Simulation summary

- KYS2 (R-3m): TPSS formation energy -2.0 eV/atom
- ScP (Fm-3m, no. 225): LDA volume 18 Å³/atom; vs lab value: volume = 18.74 Å³/atom (diffraction)
- Ag3CdNiSe4 (P-43m, no. 215), ferromagnetic: PBEsol net magnetic moment 0.1 μB/atom
- In2SeS, freestanding sheet: PBEsol lattice constant a 3.919 Å, mean distance to the nearest neighbour 2.580 Å, height between the outermost atoms 5.248 Å, shortest distance from In to its first shell of neighbours 2.536 Å, longest distance from In to its first shell of neighbours 2.775 Å
- Tl3AsSe3 (R3m, no. 160): PBE0@PBE calculated band gap 1.9 eV; vs lab value: band gap = 1.3 eV
- HfSnSiGeO8 (Imm2, no. 44): SevenNet-0 (machine-learned potential) lowest optical phonon at the zone centre (negative if imaginary) 67.30 cm⁻¹
- NaC (I4_1/acd, no. 142), +0.75% biaxial strain parallel to (001): PBE volume 18 Å³/atom; vs lab value: unstrained NaC (I41/acd): volume = 18.29 Å³/atom (diffraction)
- Pb3HfZrTiO9 (P3m1, no. 156), +1% biaxial strain parallel to (0001): r2SCAN lattice constant a 5.825 Å, lattice constant c 7.109 Å, density 8.610 g/cm³, mean distance to the nearest neighbour 2.084 Å, shortest distance from Ti to its first shell of neighbours 1.915 Å, strain normal to the (0001) plane -0.732 %
- Ge3SiO8 (Imm2, no. 44): SevenNet-0 (machine-learned potential) volume 9 Å³/atom
- Ag2CuSn (P3m1, no. 156), at a pressure of 10 GPa: PBE lattice constant a 2.981 Å, lattice constant c 8.789 Å, density 9.772 g/cm³, mean distance to the nearest neighbour 2.709 Å, shortest distance from Cu to its first shell of neighbours 2.640 Å, longest distance from Cu to its first shell of neighbours 2.981 Å
- zinc-blende SiGe (F-43m): MACE-MPA-0 (machine-learned potential) volume 22 Å³/atom
- Ag3Cd (P6_3/mmc, no. 194), -1% strain applied along the [11-20] axis: PBEsol density of states within about 0.2 eV of the Fermi level 0.230 states/eV per atom, energy relative to the unstrained cell 0.593 meV/atom, uniaxial stress, positive in tension -0.922 GPa
- Al4AsSb3 (R3m), +3% biaxial strain in the (0001) plane, other dimensions held: PBE energy relative to the unstrained cell 19.12 meV/atom, mean in-plane stress, positive in tension 3.334 GPa
- SnCdGe2N4 (Cm, no. 8), lattice parameters set to SnZnGe2N4 values: r2SCAN calculated band gap 0.4 eV
- Mo4SSeTe6 (Pm): rev-vdW-DF2 mean electron effective mass 0.55 m_e
- GaBP2 (P3m1, no. 156), -2% strain applied along the [0001] axis: PBE (remark: without LO-TO splitting) highest zone-center phonon frequency 720 cm-1
- In3GaO6 (R3, no. 146), +1.5% biaxial strain in (0001), no Poisson relaxation: PET-OMat-S (machine-learned potential) energy relative to the unstrained cell 6.865 meV/atom, mean in-plane stress, positive in tension 5.679 GPa
- YGa4N5 (R-3m, no. 166), lattice parameters set to YSc4N5 values: PBE (remark: doubtful: the gap is so narrow that the bands may be crossed or inverted) calculated smallest direct gap 0.226 eV
- GaAlAs2 (Pmc2_1, no. 26): HSE06 calculated smallest direct gap 1.759 eV
- Cr3RuCN3 (P3m1): r2SCAN+rVV10 density of states within about 0.2 eV of the Fermi level 0.704 states/eV per atom
- ScGe2SbTe5 (P3m1, no. 156): LDA calculated band gap 0.4 eV
- ZrSSe (C2/m, no. 12): PET-OMat-S (machine-learned potential) (remark: doubtful: it includes the strain energy of another functional's geometry) formation energy -1.4 eV/atom
- BiNbO4 (Cmmm), at 16 GPa: GW (G0W0@PBE) calculated smallest direct gap 1.643 eV; vs lab value: BiNbO4 (P-1) at ambient pressure: band gap = 3.36 eV (powder, diffuse reflectance)
- wurtzite-derived MgGeN2, +3% biaxial strain parallel to (001): LDA calculated smallest direct gap 2.331 eV; vs lab value: MgGeN2 (Pna21): band gap = 4.28 eV (film, optical transmittance)